{"compound": "Ta5Fe", "space_group": "Cmmm", "system": "spins alternating (010) planes", "method": "r²SCAN", "mean atomic volume [Å^3/atom]": 17}
{"compound": "tetragonal ordered K0.5Li0.5Sn2Cl5", "space_group": "I422, No. 97", "method": "SevenNet-l3i5 (machine-learned potential)", "mean atomic volume [Å^3/atom]": 28}
{"compound": "tetragonal Hf3Mo2C3N2", "space_group": "I4/mmm, No. 139", "method": "PBEsol", "mean atomic volume [Å^3/atom]": 11}
{"compound": "Li3PSe4", "space_group": "Pmn21", "system": "-1.6% biaxial strain in the (010) plane", "method": "r²SCAN", "mean atomic volume [Å^3/atom]": 23}
{"compound": "ZrPt2S6", "space_group": "C2/m", "system": "-1.5% uniaxial strain along [010]", "method": "r2SCAN+D3(BJ)", "mean atomic volume [Å^3/atom]": 20}
{"compound": "orthorhombic ScInTe3", "space_group": "Cmc21, No. 36", "system": "uniaxial strain ε = -4.5% along [100]", "method": "rev-vdW-DF2", "mean atomic volume [Å^3/atom]": 32}
{"compound": "triclinic C22H4F8O2", "space_group": "P-1, No. 2", "method": "rVV10", "mean atomic volume [Å^3/atom]": 11, "experiment": "volume = 11.08 Å³/atom (296 K, diffraction)"}
{"compound": "beta-ZrSi", "system": "uniaxial strain ε = -3% along [001]", "method": "HSE06", "mean atomic volume [Å^3/atom]": 17, "experiment": "unstrained ZrSi (Cmcm): volume = 17.49 Å³/atom (diffraction)"}
{"compound": "Mn5Fe2Pd7", "space_group": "P4/mmm", "method": "HSE06", "remark": "not the ground state; doubtful: the cell isn't fully relaxed", "mean atomic volume [Å^3/atom]": 15}
{"compound": "triclinic C10H6Br2AgI4N2", "space_group": "P-1, No. 2", "system": "under 2 GPa pressure", "method": "r2SCAN+D3(BJ)-ATM", "mean atomic volume [Å^3/atom]": 16}
{"compound": "rhombohedral SrB2PtO6", "space_group": "R-3, No. 148", "system": "-3.6% biaxial strain parallel to (0001)", "method": "HSE06", "mean atomic volume [Å^3/atom]": 11}
{"compound": "TiMoCN", "space_group": "P4/mmm", "method": "LDA", "mean atomic volume [Å^3/atom]": 10}